DFT results

## BaTaO3 (P6_3/mmc)
PBE results
cell volume per atom: 14.9 Å³/atom

## zinc-blende AlP (F-43m), on the lattice of GaP
LDA results
mean electronic dielectric constant ε∞: 8.373
directionally averaged long-wavelength refractive index: 2.894
ne − no: 0.000
expt.: unstrained AlP (F-43m): electronic permittivity 7.54, refractive index 2.95 (at the band-gap energy)

## copper peroxide (CuO2) (P4_2/mnm)
PBE results
cell volume per atom: 9.8 Å³/atom
expt.: CuO2 (Fmmm): volume 18.93 Å³/atom (diffraction)

## W2MoS3Se3, atomically thin sheet, +2.4% uniaxial strain in its plane, at right angles to a shortest lattice vector
Stillinger-Weber (force field) results
E_strained − E_unstrained: 6.049 meV atom⁻¹
2D uniaxial stress σ (positive in tension): 2.650 N/m

## gadolinium oxytelluride (Gd2O2Te) (I4/mmm)
HSE06 results
highest spin magnetic moment among all atomic sites: 6.849 Bohr magnetons

## molybdenum diselenide (MoSe2), atomically thin sheet
PBE results
⟨dNN⟩: 2.541 Å
height difference Δz between the highest and lowest atoms: 3.339 Å
lattice parameter a: 3.318 Å
⟨dNN⟩ (Se site, 3-fold coordination): 2.541 Å

## SrFeNO2 (P4/mmm)
r2SCAN results
magnetization M: 0.54 Bohr magnetons per atom

## tetragonal europium titanate
r2SCAN results
magnetization M: 1.39 Bohr magnetons per atom
expt.: saturation moment per atom 1.386 μB (powder, in a saturating field, 1.3 K, saturation magnetisation above 1.4 T)

## Y6PtNi12Al4 (Im-3m)
PBE results
lattice parameter a: 9.028 Å

## MnFe2 (C2/m)
PBEsol results
average DOS within approximately ±0.4 eV of the Fermi level: 1.141 states/eV per atom
highest spin magnetic moment among all atomic sites: 1.423 Bohr magnetons

## TaAl (Cmmm)
r2SCAN results
remark: doubtful
lattice parameter a: 3.805 Å
unit-cell edge length b: 4.157 Å

## In3NSb2 (P3m1)
PBE results
E_f: 0.21 eV/atom

## GaAl3O6 (R32), R32 order with 38% unlike pairs
MACE-MPA-0+D3(BJ) (machine-learned potential) results
total energy with respect to the R3-ordered phase: 1.842 meV atom⁻¹

## In3GaP4 (Cm)
PBEsol results
Hill shear modulus: 35.89 GPa
Young's modulus E in the Hill approximation: 91.99 GPa
polycrystalline Poisson's ratio ν (Hill average): 0.282
empirical Vickers hardness estimate: 5.419 GPa
vL (polycrystal): 5.036 km/s

## In2PSb (R3m)
PET-MAD-S 1.6 (machine-learned potential) results
Hill shear modulus: 23.30 GPa
Young's modulus E in the Hill approximation: 60.74 GPa
elastic stiffness coefficient c11: 84.84 GPa
elastic stiffness coefficient c12: 34.40 GPa
elastic stiffness coefficient c13: 31.96 GPa
elastic stiffness coefficient c33: 98.51 GPa

## NaScNi4Si2 (P-6m2)
PET-OMat-S (machine-learned potential) results
Hill shear modulus: 40.98 GPa
Young's modulus E in the Hill approximation: 101.7 GPa
elastic stiffness coefficient c11: 198.5 GPa
elastic stiffness coefficient c12: 80.20 GPa
elastic stiffness coefficient c13: 19.44 GPa
elastic stiffness coefficient c33: 66.39 GPa